Calculated properties

We ran rev-vdW-DF2 on the Re(Mn) defect in orthorhombic MnAl6 (1 out of 4) and found that its density of states within about 0.4 eV of the Fermi level is 0.309 states/eV per atom.

We ran HISS on the N(i)[0] defect in CaCu7O12 (Im-3, cubic) (40 atoms per supercell) and found that its density of states within about 0.4 eV of the Fermi level is 0.148 states/eV per atom.

When the (11-20) TaWCN surface (P-6m2, hexagonal) (d_slab = 4.4 Å) is calculated with r2SCAN+SOC (remark: doubtful: it includes the strain energy of another functional's geometry), the surface energy is 3.4 J/m².

When the (110) LiCaCoH6 surface (F-43m, cubic) (d_slab = 4.7 Å) is calculated with HSEsol, the ionization potential is 6.4 eV.

We ran PBEsol+DMFT on the (100) HfMn2P2 surface (I4/mmm, tetragonal) (d_slab = 5.7 Å) and found that its largest lasting moment of a d shell in the paramagnet is 2.850 μB and its largest instantaneous moment of a d shell is 3.167 μB.

We ran r2SCAN meta-GGA on the (100) Sr2In2O5 surface (C2/m, monoclinic) (d_slab = 4.8 Å) and found that its ionization potential is 4.0 eV.

When Pt8PdAl2 (C2/m, monoclinic) is calculated with EAM (force field), the lowest optical phonon at the zone centre (negative if imaginary) is 72.40 cm⁻¹.

We ran PET-OMat-S (machine-learned potential) on SrNi2ZnF8 (Cmmm, orthorhombic) and found that its shear modulus (Hill average) is 29.84 GPa, its Young's modulus (Hill average) is 80.12 GPa, its Poisson's ratio (Hill average) is 0.343, its longitudinal speed of sound in a polycrystal is 5.381 km/s, its transverse speed of sound in a polycrystal is 2.634 km/s and its elastic Debye temperature is 369.1 K.

When the (100) surface of ZrS (P4/nmm) (16.1 Å film) is calculated with rev-vdW-DF2, the computed band gap is 0.0 eV. In experiments on bulk ZrS (NaCl type, Fm-3m), the band gap is 0 eV (a metal, no gap).

We ran DFT (PBEsol) on the (110) NbRhCoGa surface (F-43m, cubic) (d_slab = 6.4 Å) and found that its work function is 4.5 eV.

When I substituting for Se in NiAs-type TiSe (P63/mmc) (1 in 18) is calculated with GFN1-xTB (tight binding), the density of states within about 0.4 eV of the Fermi level is 3.800 states/eV per atom.

We ran DFT (PBEsol) on the V(Sb)[0] defect (9-fold site) in ZrSb (Cmcm, orthorhombic) (36 atoms per supercell) and found that its density of states within about 0.4 eV of the Fermi level is 0.677 states/eV per atom.

When B substituting for C (site 4 of 8) in Ta4MoSi3C8 (P3m1) (1 in 24) is calculated with HSE06 hybrid DFT (remark: doubtful: it includes the strain energy of another functional's geometry), the substitution energy is 0.2 eV.

When Sr2Zn2HgAl (P-6m2) is calculated with DFT (PBEsol), the computed band gap is 0.0 eV.

When S substituting for P in Cd2GeSiP4 (I-4) (1 in 20) is calculated with DFT-LDA (remark: doubtful: it includes the strain energy of another functional's geometry), the substitution energy is 0.1 eV.

We ran DFT (PBEsol) on the (010) double perovskite lanthanum zinc titanate surface (d_slab = 11.2 Å) and found that its computed smallest direct gap is 3.029 eV. In experiments on bulk La2ZnTiO6 (P21/c), the band gap is 3.9 eV (powder, diffuse reflectance).